First-principles data

Formula, Symmetry, System, experiment, Functional, Remark, Result
chalcopyrite copper indium sulfide, -, -, "band gap 1.5 eV (chalcopyrite, 298 K)", HSE06 with spin-orbit coupling, -, calculated band gap 1.18 eV
Mg4Te2SeS, "I-42m, tetragonal", -, -, r2SCAN+rVV10, -, bulk modulus 46 GPa
BeSiN2, P41212, (100) surface, -, r²SCAN, -, surface energy 1.85 J/m²
Ti16N17, I4/m, (310) surface, -, r2SCAN+rVV10, -, surface energy 2.00 J/m²
Sc6Ge7Br14Cl18, "P1, triclinic", gallium substituting for germanium (GaGe), -, "the study of a defect (r2SCAN+rVV10, against HSE06's band edges)", -, dopant's formation energy in mid-gap 0.78 eV
Sr3BrCl5, C2/m, -, -, "r2SCAN+U, scaled to measurement", -, energy of Mn²⁺'s emission from r2SCAN+U 2.12 eV
Cu3AsS4, "P-43m, cubic", treated as non-magnetic, "Cu3AsS4 (enargite, Pmn21): formation enthalpy -179 kJ/mol, or -0.2319 eV/atom (298.15 K)", HSE, -, energy of formation -0.12 eV per atom
Ni2BaP4, "P6222, hexagonal", "(11-22) facet, treated as non-magnetic", -, r²SCAN, -, surface energy 0.67 J/m²
ScBaSi3, "P6/mmm, hexagonal", -, -, r2SCAN+rVV10, -, net moment 0.00 μB per atom
Mo2Ti2GeC3, "P63/mmc, hexagonal", -, -, r²SCAN, -, energy of formation -0.56 eV per atom
Bi2Ac3, "R-3m, rhombohedral", -, -, optB86b-vdW, -, energy of formation -0.66 eV per atom
Bi6Rh2Ni, "P21/c, monoclinic", "(102) facet, treated as non-magnetic", -, r²SCAN, -, surface energy 0.70 J/m²
AlFeIr2, "Fm-3m, cubic", (111) facet, -, r²SCAN, -, work function 4.66 eV
α-osmium tetraphosphide, -, -, -, r²SCAN, -, shear modulus 125 GPa; Young's modulus 303 GPa
beta-Si3N4, P63/m, -, "shear modulus 123 GPa (β), Young's modulus 310 GPa (β, ceramic, isotropic polycrystal)", r2SCAN+rVV10, -, shear modulus 130 GPa; Young's modulus 334 GPa
Y2Be2MnSi2O10, P21/c, (001) surface, -, r2SCAN+U, -, surface energy 1.22 J/m²
Ni20CsN4, "Cmmm, orthorhombic", -, -, r²SCAN, the magnetic order is undecided, net moment 0.28 μB per atom
AuPdSr2, "Amm2, orthorhombic", -, -, r²SCAN, -, shear modulus 21 GPa; Young's modulus 54 GPa
beta-diantimony tetroxide, -, -, "SbO2 (Pna21): band gap 3.26 eV (powder, UV-vis absorption at room temperature)", r2SCAN+rVV10, -, calculated least direct gap 2.96 eV
Bi3Lu5S12, "C2, monoclinic", (001) facet, -, r2SCAN+rVV10, -, semilocal electron affinity 3.10 eV; semilocal ionisation energy 5.63 eV
Nb2Ta5Te, "P4/nmm, tetragonal", -, -, r²SCAN, -, density 12.91 g/cm³; energy above competing phases 20 meV/atom; cohesive energy 6.98 eV/atom; states at Fermi level 0.98 per eV per atom
double perovskite strontium nickel molybdate, "I4/m, tetragonal", -, "ordered moment 1.88 μB (for Ni, at 20 K, by neutron diffraction, on a powder)", r2SCAN+U, -, largest atomic moment 1.70 μB; magnetisation 0.00 T; lead of parallel spins over the best other order -17 meV per magnetic atom
Sc16Zn7RaO32, "P-43m, cubic", -, -, "PBEsol, harmonic", -, "lowest optical phonon at Γ (negative if imaginary) by PBEsol 70 cm⁻¹; highest phonon at Γ without the LO shift by PBEsol 639 cm⁻¹; lowest phonon among the waves that double the cell (negative if imaginary) by PBEsol 57 cm⁻¹; most imaginary phonon (negative, or 0 if there is none) by PBEsol 0 cm⁻¹; top of the phonon spectrum by PBEsol 661 cm⁻¹; mean phonon frequency by PBEsol 341 cm⁻¹"
CuNi15Sb4, "P4/mmm, tetragonal", (115) facet, -, RPBE, -, adsorption energy of O by RPBE 0.31 eV; adsorption energy of CO by RPBE -1.62 eV; adsorption energy of O less that of CO by RPBE 1.92 eV
tin dioxide (SnO2), "Pnma, orthorhombic", -, -, r2SCAN+rVV10, -, net moment 0.00 μB per atom
Hf5As4, "I4/m, tetragonal", -, -, r²SCAN, -, net moment 0.00 μB per atom
Ga2CuRh, "P21, monoclinic", -, -, r2SCAN+rVV10, -, net moment 0.00 μB per atom
SrAl3, Cmcm, (110) surface, -, r²SCAN, -, surface energy 0.80 J/m²
NaMnSi2O6, C2/c, -, -, r²SCAN, -, bulk modulus 130 GPa
AgCuScInO4, P3m1, no spin, -, HSE, -, calculated least direct gap 2.78 eV; density 5.95 g/cm³
Cu44NiGe5, "Pmm2, orthorhombic", -, -, GGA-PBEsol, -, shear modulus 48 GPa; Young's modulus 132 GPa
TcIn30MgSe40S8, "P1, triclinic", -, -, r2SCAN+rVV10, -, density 5.81 g/cm³; energy above competing phases 86 meV/atom; cohesive energy 3.38 eV/atom